{"formula": "tetragonal K3NbO4", "sg": "I-42m, No. 121", "xc": "DD-r²SCANH", "calculated Eg [eV]": 7.2}
{"formula": "cubic Ag7Cu", "sg": "Fm-3m, No. 225", "xc": "N12-SX", "calculated Eg [eV]": 0.0}
{"formula": "tetragonal Zr2NbSi2", "sg": "P4/mbm, No. 127", "case": "-3.6% strain applied along the [110] axis", "xc": "rev-vdW-DF2", "calculated Eg [eV]": 0.0}
{"formula": "Cu2HfTe3", "sg": "C2/m", "case": "-3.6% uniaxial strain along [100]", "xc": "HSE06", "calculated Eg [eV]": 0.8}
{"formula": "Rb2SnH5F", "sg": "I4mm", "case": "+2.25% uniaxial strain along [100]", "xc": "HSE06", "calculated Eg [eV]": 3.0}
{"formula": "SnIn2Se2Te2", "sg": "I-4m2", "xc": "LAK", "calculated Eg [eV]": 0.0}
{"formula": "LiLuNiPb", "sg": "F-43m", "case": "+1.5% biaxial strain in the (001) plane, other dimensions held", "xc": "MS2", "calculated Eg [eV]": 0.3}
{"formula": "Ti2Fe2Rh2GaAl", "sg": "P-4m2", "case": "+2.25% shear strain between [100] and [001]", "xc": "HSE06", "calculated Eg [eV]": 1.0}
{"formula": "SnC2N2Se2", "sg": "P-1", "case": "on the lattice of SnC2N2S2", "xc": "HSE06", "calculated Eg [eV]": 2.8}
{"formula": "orthorhombic C3H20N4O10", "sg": "Fmm2, No. 42", "case": "at 4 GPa", "xc": "DD-RSH-CAM", "calculated Eg [eV]": 10.2}
{"formula": "monoclinic HfTa2SnSe8", "sg": "P2/m, No. 10", "xc": "HSE06", "calculated Eg [eV]": 0.0}
{"formula": "KCaSbCl6", "sg": "P312", "xc": "PBEsol", "calculated Eg [eV]": 3.5}
{"formula": "CuS2C2O6F6", "sg": "P-1", "case": "-0.5% uniaxial strain along [010]", "xc": "HLE16", "remark": "doubtful: the gap is so narrow that the bands may be crossed or inverted", "calculated Eg [eV]": 0.0}
{"formula": "tetragonal Fe2CrCSn", "sg": "P4/mmm, No. 123", "xc": "HSE06", "calculated Eg [eV]": 0.0}
{"formula": "tetragonal calcium peroxide", "sg": "I4/mmm, No. 139", "xc": "LDA", "calculated Eg [eV]": 2.7}
{"formula": "MgScAlTe4", "sg": "I-4", "case": "-0.5% uniaxial strain along [110]", "xc": "r²SCANh", "calculated Eg [eV]": 2.2}
{"formula": "FeGe2", "sg": "I4/mcm", "case": "+1.5% shear strain between [110] and [001]", "xc": "r²SCAN", "calculated Eg [eV]": 0.0, "experiment": "unstrained FeGe2 (I4/mcm): band gap 0 eV (metallic, no gap)"}
{"formula": "monoclinic C8H10N2", "sg": "P21/c, No. 14", "case": "at 6 GPa", "xc": "HISS", "calculated Eg [eV]": 7.6}
{"formula": "orthorhombic Al5As4Sb", "sg": "Imm2, No. 44", "xc": "HSE06", "calculated Eg [eV]": 1.5}
{"formula": "cubic Y2AuMg", "sg": "Fm-3m, No. 225", "case": "(111)-plane biaxial strain: -2%", "xc": "LDA", "calculated Eg [eV]": 0.0}
{"formula": "monoclinic TiV3SSe7", "sg": "Pm, No. 6", "xc": "HSE12s", "calculated Eg [eV]": 0.0}
{"formula": "monoclinic Zr2PtS4Se2", "sg": "Cm, No. 8", "xc": "HSE06+D3(BJ)", "calculated Eg [eV]": 1.5}
{"formula": "rhombohedral In3Se3S", "sg": "R-3m, No. 166", "xc": "SCAN", "calculated Eg [eV]": 0.0}
{"formula": "Mg2AlSbN4", "sg": "Pmn21", "case": "-1.5% uniaxial strain along [001]", "xc": "OFR2", "calculated Eg [eV]": 1.9}
{"formula": "monoclinic In5Ga3N8", "sg": "C2/m, No. 12", "xc": "HSE06", "calculated Eg [eV]": 1.4}
{"formula": "B2 NiMn", "sg": "Pm-3m, No. 221", "case": "+1% strain applied along the [001] axis", "xc": "HSE06", "calculated Eg [eV]": 0.0, "experiment": "unstrained NiMn (L1_0, P4/mmm): band gap 0 eV (a metal, no gap)"}
{"formula": "Ti5IrGa2", "sg": "I4/mmm", "xc": "optB88-vdW", "calculated Eg [eV]": 0.0}
{"formula": "hexagonal UFe3B2", "sg": "P6/mmm, No. 191", "case": "(0001)-plane biaxial strain: +3%", "xc": "rSCAN", "calculated Eg [eV]": 0.0}
{"formula": "monoclinic TCNE", "sg": "P21/c, No. 14", "case": "at 2 GPa", "xc": "rev-vdW-DF2", "calculated Eg [eV]": 1.8}
{"formula": "C6H2Cl2N2O", "sg": "P212121", "xc": "DD-r²SCANH", "calculated Eg [eV]": 4.2}
{"formula": "tetragonal Nb2MnFeIr2Al2", "sg": "P-4m2, No. 115", "xc": "PBEsol+SOC", "calculated Eg [eV]": 0.0}
{"formula": "orthorhombic BaCa2Zn11", "sg": "Immm, No. 71", "case": "shear strain of +3.38% between the [001] and [100] directions", "xc": "r²SCAN", "calculated Eg [eV]": 0.0}